First-principles data

crystal & symmetry & system & functional & remark & result & observed \\
\hline
rock-salt SrS & Fm3̄m, #225 & +2.4% uniaxial strain along [111] & PET-MAD-S 1.6+D3(BJ) (machine-learned potential) & - & mean κ_lat (T = 300 K) 12.61 W/m·K; lattice thermal conductivity κ⊥ (normal to c) at 300 K 12.62 W/m·K; c-axis component of the lattice thermal conductivity tensor at 300 K 12.61 W/m·K; lattice thermal conductivity (κxx + κyy + κzz)/3 at 300 K with one isotope per element 12.71 W/m·K & - \\
SnSi₃ & P3m1, #156 & -1% biaxial strain in the (0001) plane & DFT (PBE) & - & total energy per atom referenced to zero strain 2.503 meV/atom; mean biaxial stress (tension positive) -1.646 GPa & - \\
rock-salt LiBr & Fm3̄m, #225 & - & DFT (PBEsol) & - & calculated VBM–CBM gap 4.99 eV & band gap = 7.9 eV \\
A15 Mo₃Al & - & at 6 GPa & DFT-LDA & - & volume 14.2 Å³ per atom & - \\
GaAlP₂ & P3m1, #156 & - & DFT (r2SCAN) & - & formation energy per atom -0.62 eV/atom & - \\
rock-salt ScN & - & +2.25% biaxial strain in the (001) plane & DFT (r2SCAN) & without LO-TO splitting & highest optical phonon frequency at Γ 344 cm-1 & ScN (Fm-3m): highest zone-centre phonon = 340.7 cm⁻¹ (film, spectroscopic ellipsometry) \\
BeZnSe₂ & R3m, #160 & +1.5% biaxial strain in the (0001) plane, other dimensions held & DFT (PBEsol) & - & orientationally averaged effective hole mass (harmonic average) 0.323 m₀; total energy per atom referenced to zero strain 4.227 meV/atom; mean biaxial stress (tension positive) 2.357 GPa & - \\
O3-NaRhO₂ & R3̄m, #166 & -4.5% biaxial strain in the (0001) plane, other dimensions held & PET-OMat-S (machine-learned potential) & - & total energy per atom referenced to zero strain 52.81 meV/atom; mean biaxial stress (tension positive) -18.54 GPa & - \\
2H-Ag & - & +1% biaxial strain in the (0001) plane, other dimensions held & DFT (PBEsol) & - & in-plane ρ0 × λ (⊥ c) 8.105 10⁻¹⁶ Ω m²; c-axis resistivity–mean free path product 8.768 10⁻¹⁶ Ω m²; mean biaxial stress (tension positive) 2.488 GPa & - \\
TiHfCN & P3m1, #156 & - & DFT (PBEsol) & - & volume 10.8 Å³ per atom & - \\
zinc-blende CdTe & - & - & PET-OMAD-S (machine-learned potential) & - & mean κ_lat (T = 300 K) 6.908 W/m·K; lattice thermal conductivity (κxx + κyy + κzz)/3 at 300 K with one isotope per element 7.076 W/m·K & thermal conductivity = 7.5 W/(m K) (300 K) \\
RbBi2 & Fd-3m & - & DFT (PBEsol) & - & bulk modulus B 34 GPa & - \\
HfGeO₄ & Cmmm, #65 & - & DFT (PBEsol) & - & density 7.983 g/cc; average distance from each atom to its closest neighbor 1.937 Å; a-axis lattice constant 6.500 Å; lattice parameter b 6.627 Å; unit cell dimension c 3.043 Å & - \\
Si₂GeC & P4̄m2, #115 & - & DFT (r2SCAN) & - & volume 15.1 Å³ per atom & - \\
Al₂AsSb & P4̄m2, #115 & +0.75% biaxial strain in the (001) plane & DFT (PBEsol) & - & lattice strain perpendicular to the (001) planes -0.757 % & - \\
CsO & Immm, #71 & +1.2% biaxial strain in the (001) plane & DFT (PBEsol) & - & total energy per atom referenced to zero strain 0.866 meV/atom; mean biaxial stress (tension positive) 0.592 GPa & - \\